[PET-MAD-S 1.6 (machine-learned potential)] Pb6S5Te (P2/m): V/N = 28.1 Å3/atom
[SevenNet-0 (machine-learned potential)] TiSi2-type titanium digermanide: V/N = 16.2 Å3/atom; vs experimental value: volume = 15.97 Å³/atom (diffraction)
[PBE] tantalum pentoxide (Cmmm): V/N = 14.2 Å3/atom; vs experimental value: Ta2O5 (Pmmm): volume = 12.73 Å³/atom (diffraction)
[PBEsol] HfZrTi2O8 (P1): V/N = 10.8 Å3/atom
[r²SCAN] ordered CdSe0.5S0.5 (P-4m2): V/N = 27.2 Å3/atom
[MACE-MPA-0+D3(BJ) (machine-learned potential)] sodium tetrabromogallate (Cmcm): V/N = 34.4 Å3/atom
[PET-OMAD-S (machine-learned potential)] VNbS4 (Cmmm): V/N = 18.1 Å3/atom
[PW91] cubic potassium tantalate: V/N = 13.0 Å3/atom; vs experimental value: volume = 12.69 Å³/atom (298 K, diffraction)
[PBEsol] CuNi3Zn4 (I4/mmm): V/N = 11.7 Å3/atom
[rev-vdW-DF2] CdCl2 (R-3m): V/N = 25.2 Å3/atom; vs experimental value: volume = 24.94 Å³/atom (diffraction)
[LDA] indium phosphide: V/N = 24.8 Å3/atom; vs experimental value: volume = 25.27 Å³/atom (diffraction)
[PBE] RuRhCo2 (P4/mmm): V/N = 12.4 Å3/atom
[PBEsol] ZrTi2N3 (P-3m1): V/N = 10.1 Å3/atom
[PET-MAD-S 1.6 (machine-learned potential)] AlGa5P3As3 (Cm): V/N = 21.5 Å3/atom
[PET-MAD-S 1.6+D3(BJ) (machine-learned potential)] In2Te5 (Cmc21): V/N = 34.6 Å3/atom; vs experimental value: In2Te5 (C2/c): volume = 35.19 Å³/atom (diffraction)
[GFN1-xTB (tight binding)] Ga4Al4N2As5P (Cm): V/N = 19.5 Å3/atom
[LDA] ordered Ga0.6Al0.4As0.6P0.4 (Cm): V/N = 21.2 Å3/atom
[MACE-MPA-0 (machine-learned potential)] Ba2SnTiO6 (P4/mmm): V/N = 13.8 Å3/atom
[PBE+D4] B2AsSb (R3m): V/N = 15.8 Å3/atom
[MEAM (force field)] NiCu (P4/nmm): V/N = 11.3 Å3/atom
[SevenNet-0 (machine-learned potential)] lanthanum orthoantimonate (Cmc21): V/N = 14.1 Å3/atom
[LDA] ferroelectric lithium tantalate: V/N = 10.2 Å3/atom; vs experimental value: volume = 10.56 Å³/atom (diffraction)
[PBE] Ir2Al9 (P21/c): V/N = 16.4 Å3/atom; vs experimental value: volume = 16.23 Å³/atom (diffraction)
[LDA] SnCuO2 (P4mm) (remark: doubtful: it relaxed to a cell whose proportions differ from the given one's by over 8%): V/N = 13.6 Å3/atom